EuGe2-type strontium digermanide was studied in PET-OMat-S (machine-learned potential), where its average volume per atom equals 26.0 Å³/atom. When it is measured, the volume is 25.11 Å³/atom (diffraction).
ordered Si$_{0.5}$Sn$_{0.5}$ (space group P3m1) (under biaxial strain of -1.5% in the (0001) plane) was studied in GFN1-xTB (tight binding), where its average volume per atom equals 26.5 Å³/atom.
PtPdSi (space group I$\bar{4}$m2) was studied in PET-OMat-S (machine-learned potential) (remark: doubtful), where its average volume per atom equals 15.7 Å³/atom.
Within r²SCAN, TiRuO$_4$ (space group P$\bar{4}$2$_1$m) (under biaxial strain of +1% in the (100) plane) is found to have an average volume per atom of 10.5 Å³/atom.
Within PBE, Mg$_3$Mn$_6$Ge$_5$ (space group P6$_3$/m) is found to have an average volume per atom of 16.2 Å³/atom.
MgCd$_5$S$_6$ (space group P31m) (+2% strain applied along the [0001] axis) was studied in PET-OMat-S (machine-learned potential), where its average volume per atom equals 25.8 Å³/atom.
Within LDA, Sc$_2$InN$_3$ (space group Immm) is found to have an average volume per atom of 11.3 Å³/atom.
In$_3$As$_2$Sb (space group I$\bar{4}$m2) was studied in PBEsol, where its average volume per atom equals 30.1 Å³/atom.
rhombohedral potassium niobium oxide (space group R3m) was studied in PBE, where its average volume per atom equals 13.4 Å³/atom. Measurements on KNbO3 (P4mm) find a volume of 12.98 Å³/atom (diffraction).
AlCu (space group Pmmn) (under biaxial strain of +3.6% in the (010) plane) was studied in r²SCAN, where its average volume per atom equals 13.4 Å³/atom. When unstrained AlCu (C2/m) is measured, the volume is 14.03 Å³/atom (diffraction).
V$_2$Al$_5$ (space group P4/mbm) (under biaxial strain of -0.5% in the (001) plane) was studied in PBEsol, where its average volume per atom equals 15.3 Å³/atom.
YHF2 (space group P4/mmm) was studied in SevenNet-l3i5 (machine-learned potential), where its average volume per atom equals 20.6 Å³/atom.
KScSn$_2$O$_6$ (space group P4/mmm) (under an applied pressure of 8 GPa) was studied in MACE-MPA-0+D3(BJ) (machine-learned potential), where its average volume per atom equals 12.4 Å³/atom.
Within PET-OMat-S (machine-learned potential), CdHg$_2$Zn$_3$O$_6$ (space group Cm) (under biaxial strain of -1.5% in the (100) plane) is found to have an average volume per atom of 14.7 Å³/atom.
Within PBE, ordered Ga$_{0.5}$Al$_{0.5}$N (space group Cm) is found to have an average volume per atom of 11.2 Å³/atom.
Within PBEsol, ZrTi6PtSi8 (space group Pm) (at 5 GPa) is found to have an average volume per atom of 14.4 Å³/atom.